Simulation summary

[MACE-MPA-0 (machine-learned potential)] Ge1 Sc2 Se4 (space group C2/m): volume per atom = 24.7 Å³ per atom
[PET-OMat-S (machine-learned potential)] Ag4 Hf1 Sc3 (space group I4/mmm), ordered I4/mmm structure with 50% unlike-atom pairs: volume per atom = 20.2 Å³ per atom
[HSE] Cd2 S1 Se2 Te1 Zn2 (space group Amm2): volume per atom = 26.5 Å³ per atom
[EAM (force field)] Au1 Cu1 Fe1 Pt1 (space group I-4m2): volume per atom = 13.4 Å³ per atom
[r²SCAN] Co12 Mo2 Ta1 W1 (space group P-6m2): volume per atom = 11.4 Å³ per atom
[OFR2] Bi1 Hf1 (space group P6_3/mmc): volume per atom = 25.5 Å³ per atom
[GGA-PBEsol] Al3 Ge2 Mn3 Si1 (space group Aem2): volume per atom = 12.5 Å³ per atom
[r²SCAN] Co4 Si1 (space group I4/m), FM: volume per atom = 10.8 Å³ per atom
[optPBE-vdW] Ag2 Se3 (space group R-3m): volume per atom = 21.7 Å³ per atom
[r²SCAN] Cu2HgGeSeTe3 (space group Cm), +2.4% biaxial strain in the (001) plane: volume per atom = 27.7 Å³ per atom
[GGA-PBEsol] Cl3 Cs3 Mo1 O3 (space group R3): volume per atom = 27.2 Å³ per atom
[SOGGA] K2TaAlO6 (space group Fm-3m), -3% uniaxial strain along [001]: volume per atom = 11.6 Å³ per atom
[r2SCAN+D3(BJ)] Cd1 Cs2 O4 Ti1 (space group I-4): volume per atom = 20.0 Å³ per atom
[PET-OMat-S+D3(BJ) (machine-learned potential)] Ge1 O1 Sr3 (space group Pnma), under uniaxial strain of -1.2% in the [010] direction: volume per atom = 25.3 Å³ per atom [measured: unstrained Ge1 O1 Sr3 (Pnma): volume 25.73 Å³/atom (diffraction)]
[PET-MAD-S 1.6 (machine-learned potential)] Mg1 N5 Ti4 (space group Immm): volume per atom = 9.6 Å³ per atom
[SevenNet-0 (machine-learned potential)] Ta4Ir (space group I4/m): volume per atom = 17.5 Å³ per atom
[GGA-PBEsol] Al2 Hf2 Li1 Ni3 (space group P3m1): volume per atom = 14.4 Å³ per atom
[PET-OMAD-S (machine-learned potential)] Ge4 Ta1 Zr5 (space group P4/m), -2% (001) biaxial strain: volume per atom = 18.0 Å³ per atom
[GGA-PBEsol] Cd1 Ge1 Se4 Zn1 (space group I-4), -1.5% (001) biaxial strain: volume per atom = 24.4 Å³ per atom
[DFT-LDA] As2 Ga2 In1 Sb1 (space group P3m1): volume per atom = 25.7 Å³ per atom
[r²SCAN] Ba1 Bi2 Cd1 Zn1 (space group Cmc2_1): volume per atom = 32.0 Å³ per atom
[r²SCAN] BaLuAgS3 (space group Cmcm), -1% biaxial strain in the (001) plane: volume per atom = 23.4 Å³ per atom
[PET-OMat-S (machine-learned potential)] Ir1 Ni3 Ti4 (space group R-3m), -0.8% (0001) biaxial strain: volume per atom = 13.9 Å³ per atom
[MEAM (force field)] Mo3 Pt5 (space group Cmmm) (remark: doubtful: it relaxed to a cell whose proportions differ from the given one's by over 8%): volume per atom = 14.8 Å³ per atom
[GGA-PBEsol] Li3 Se4 Ta1 (space group I-42m): volume per atom = 24.6 Å³ per atom
[PET-OMat-S (machine-learned potential)] Cu5 Ni1 Pt4 (space group P4/mmm): volume per atom = 13.3 Å³ per atom
[HSE] Ba4 Cu1 Mg3 (space group P4/mmm): volume per atom = 39.5 Å³ per atom
[r²SCAN] Al6 As2 N3 Sb1 (space group Cm): volume per atom = 16.4 Å³ per atom
[PET-OMat-S (machine-learned potential)] Ga1 Mg1 Ru1 (space group Cmcm): volume per atom = 16.2 Å³ per atom
[GGA-PBEsol] Ca2 Ge1 Nb2 Sn1 (space group Cmcm), under uniaxial strain of -0.5% in the [010] direction: volume per atom = 22.7 Å³ per atom
[GGA-PBEsol] TiVFeCo (space group F-43m), +0.8% biaxial strain in the (001) plane: volume per atom = 12.2 Å³ per atom
[r²SCAN] CsNa2TaTeSe3 (space group Cm): volume per atom = 34.4 Å³ per atom